WMoS2Se2 in Cm, no. 8, 2D slab, thickness of 3 layers by r2SCAN+D3(BJ) -> ionisation energy 5.26 eV
GaAl2P3 in I-4m2, (100) surface, 3.9 Å film by r2SCAN meta-GGA -> electron affinity 3.64 eV
zinc-blende GaP in F-43m, (110) surface, 7.8 Å film by r2SCAN meta-GGA -> electron affinity 4.08 eV; vs experiment: electron affinity = 3.74 eV ((110) face, photoemission ionisation energy less the band gap)
TiSi in Cmmm, no. 65, (100) slab, t_film = 14.5 Å by DFT (PBE) (remark: doubtful: it includes the strain energy of another functional's geometry) -> surface energy γ 1.47 J/m²
CsRbSnI6 in F-43m, no. 216 by DFT-LDA -> B0 17 GPa
Sn2CGe in Pmn21 by DFT (PBEsol) -> density of states within about 0.2 eV of the Fermi energy 0.093 states/eV per atom
Hf4ZrSe10 in C2/m by PET-OMAD-S+D3(BJ) (machine-learned potential) -> lowest optical-branch frequency at the BZ center (negative for an imaginary mode) 38.39 cm⁻¹
Ge7Si in C2/m, no. 12, (110) slab, 13.0-Å-thick slab passivated with hydrogen by DFT (PBE) -> electron affinity 3.60 eV
GaTe in R3m, no. 160, 2D slab, thickness of 2 layers by optB88-vdW -> cleaving energy 0.30 J/m²
Si3Ge2C in Pm, no. 6 by GFN1-xTB (tight binding) -> mean atomic volume 18.5 Å3/atom
Al3In in I4/mmm, no. 139, (100) slab, t_film = 8.4 Å by r2SCAN meta-GGA -> work function Φ 4.33 eV
SrBi2O4 in C2/m, no. 12 by PET-OMAD-S+D3(BJ) (machine-learned potential) -> mean atomic volume 16.5 Å3/atom